Calculated properties

rhombohedral Co₃AsO₆ (space group R3) was studied in r2SCAN+U, where its formation energy equals -1.36 eV/atom. triclinic Bi₆Fe₄O₁₅ (space group P1) was studied in r2SCAN+U, where its calculated minimum direct energy gap equals 2.44 eV. Experiment gives YNbO4 (C2/c) a volume of 12.36 Å³/atom (diffraction). Within DFT-r2SCAN, tetragonal YNbO₄ (space group I4₁/amd) is found to have an average volume per atom of 14.6 A^3/atom. triclinic Zr₂MoO₆ (space group P1̄) was studied in r2SCAN+U, where its average volume per atom equals 11.4 A^3/atom. Within DFT-r2SCAN, trigonal InVMo₂Se₆ (space group P3m1) is found to have a net spin moment of 0.00 μB per atom. trigonal Ni₃PdSb₃ (space group P3̄m1) was studied in r2SCAN+rVV10, where its net spin moment equals 0.00 μB per atom. La3Ru7 (space group Pnma) was studied in DFT-r2SCAN, where its average volume per atom equals 18.9 A^3/atom. trigonal Be₆Al₂O₉ (space group P3̄1m) was studied in DFT-r2SCAN, where its shear modulus equals 154 GPa and its E equals 372 GPa. orthorhombic RbLiCu₂Cl₄ (space group I222) was studied in DFT-HSE06, where its calculated energy gap equals 3.73 eV. monoclinic YMo₂N₅ (space group C2/c) was studied in r2SCAN+rVV10, where its calculated energy gap equals 0.21 eV. hexagonal LiZnP (0001) (space group P6₃/mmc) was studied in DFT-r2SCAN (remark: perhaps lowered by a distortion), where its surface energy σ equals 0.81 J m-2. monoclinic SrTi₂H₆ (space group P2₁/c) was studied in r2SCAN+rVV10, where its formation energy equals -0.55 eV/atom. Within DFT-r2SCAN, FeNi2Au (space group P-1) is found to have an average volume per atom of 12.7 A^3/atom. monoclinic SrCaMoO₅ (space group P2₁) was studied in DFT-r2SCAN, where its formation energy equals -2.79 eV/atom. hexagonal Cs₂MnH₉ (space group P6₃/mmc) was studied in DFT-r2SCAN, where its formation energy equals -0.16 eV/atom. Within DFT-HSE06, FeInO2F2 (space group I41md) is found to have a calculated minimum direct energy gap of 3.58 eV.